Computed values

r2SCAN+D3(BJ) run on C1 S2 (P42/mnm, #136), at 0.5 GPa (remark: without LO-TO splitting) finished: highest zone-center phonon = 1542 cm-1 [measured: C1 S2 (Cmce) at ambient pressure: highest zone-centre phonon 1530 cm⁻¹ (ATR infrared)]
EAM (force field) run on Co1 Fe5 Ni4 (Cmmm, #65) (remark: without LO-TO splitting) finished: highest zone-center phonon = 297 cm-1
PET-MAD-S 1.6 (machine-learned potential) run on C4 Hf1 W1 Zr2 (R-3m, #166) (remark: without LO-TO splitting) finished: highest zone-center phonon = 676 cm-1
SevenNet-0 (machine-learned potential) run on LaPtGe2 (Cmcm) (remark: without LO-TO splitting) finished: highest zone-center phonon = 214 cm-1
SevenNet-l3i5 (machine-learned potential) run on F6 Na1 Re1 (R-3m, #166) (remark: without LO-TO splitting) finished: highest zone-center phonon = 638 cm-1
r2SCAN run on ordered W0.5Mo0.5Co4Al (P3m1, #156) (remark: doubtful; without LO-TO splitting) finished: highest zone-center phonon = 390 cm-1
r2SCAN+D3(BJ) run on C12H4F4Cl2O2 (P-1, #2), at 2 GPa (remark: without LO-TO splitting) finished: highest zone-center phonon = 3229 cm-1
PBEsol run on In3 Ir1 Sc1 Sn2 Y2 (Amm2, #38) (remark: without LO-TO splitting) finished: highest zone-center phonon = 197 cm-1
MACE-MPA-0 (machine-learned potential) run on Cl6 Co1 Cs1 Mn1 (P312, #149) (remark: without LO-TO splitting) finished: highest zone-center phonon = 255 cm-1
EAM (force field) run on Co1 Pt7 (I4/mmm, #139) (remark: without LO-TO splitting) finished: highest zone-center phonon = 200 cm-1
MACE-MPA-0 (machine-learned potential) run on Ni2 P4 Pd2 Ti3 (Pm, #6) (remark: without LO-TO splitting) finished: highest zone-center phonon = 339 cm-1
r2SCAN+D3(BJ) run on C18H4Cl4As4S4 (P-1), at 2 GPa (remark: without LO-TO splitting) finished: highest zone-center phonon = 3205 cm-1
SevenNet-0 (machine-learned potential) run on La2Ir4GaPb3 (P-4m2) (remark: doubtful: it relaxed to a cell whose proportions differ from the given one's by over 8%; without LO-TO splitting) finished: highest zone-center phonon = 164 cm-1
MACE-MPA-0 (machine-learned potential) run on C6 Hf1 Si4 V1 (Cm, #8) (remark: without LO-TO splitting) finished: highest zone-center phonon = 683 cm-1
PBEsol run on ordered Cd0.25Zn0.75O (Cm, #8) (remark: without LO-TO splitting) finished: highest zone-center phonon = 530 cm-1
PET-OMAD-S (machine-learned potential) run on MgScPt4Ga2 (Amm2) (remark: without LO-TO splitting) finished: highest zone-center phonon = 285 cm-1
PET-OMat-S (machine-learned potential) run on Fe2Pb (P-3m1) (remark: without LO-TO splitting) finished: highest zone-center phonon = 205 cm-1
PET-MAD-S 1.6 (machine-learned potential) run on In5AuSb6 (C222) (remark: without LO-TO splitting) finished: highest zone-center phonon = 174 cm-1
MACE-MPA-0 (machine-learned potential) run on LuNi3Si2 (P6/mmm) (remark: without LO-TO splitting) finished: highest zone-center phonon = 380 cm-1
PBEsol run on V7Ir (Im-3m) (remark: without LO-TO splitting) finished: highest zone-center phonon = 311 cm-1
SevenNet-0 (machine-learned potential) run on Al1 Bi3 Ni12 (P4/mmm, #123) (remark: without LO-TO splitting) finished: highest zone-center phonon = 313 cm-1
PET-OMAD-S (machine-learned potential) run on Si1 Ta1 Zr1 (I4/mmm, #139) (remark: without LO-TO splitting) finished: highest zone-center phonon = 342 cm-1
MACE-MPA-0 (machine-learned potential) run on La4 P2 Sb1 Se1 (P2/m, #10) (remark: without LO-TO splitting) finished: highest zone-center phonon = 232 cm-1
MACE-MPA-0 (machine-learned potential) run on PbCdSn4S6 (P2/m) (remark: without LO-TO splitting) finished: highest zone-center phonon = 240 cm-1
SevenNet-0+D3(BJ) (machine-learned potential) run on ordered Mg0.5Cd0.5PbO2 (Pmm2, #25) (remark: doubtful: it relaxed to a cell whose proportions differ from the given one's by over 8%; without LO-TO splitting) finished: highest zone-center phonon = 510 cm-1
r2SCAN run on Bi1 H1 Sr1 Zn1 (P3m1, #156) (remark: without LO-TO splitting) finished: highest zone-center phonon = 1316 cm-1
EAM (force field) run on Al1 Co2 Ti2 (Immm, #71) (remark: doubtful: it relaxed to a cell whose proportions differ from the given one's by over 8%; without LO-TO splitting) finished: highest zone-center phonon = 333 cm-1
r2SCAN run on Cu7 Ru2 (Immm, #71) (remark: without LO-TO splitting) finished: highest zone-center phonon = 271 cm-1
rVV10 run on C17H13F3O5S (P-1), at 0.5 GPa (remark: without LO-TO splitting) finished: highest zone-center phonon = 3158 cm-1
r2SCAN run on In3 Mn1 Ru2 (P4/mmm, #123) (remark: without LO-TO splitting) finished: highest zone-center phonon = 203 cm-1
HSE06 run on Cu5Hg (Cmmm) (remark: without LO-TO splitting) finished: highest zone-center phonon = 197 cm-1
MACE-MPA-0 (machine-learned potential) run on Mg4CdBeS6 (P2/m) (remark: without LO-TO splitting) finished: highest zone-center phonon = 528 cm-1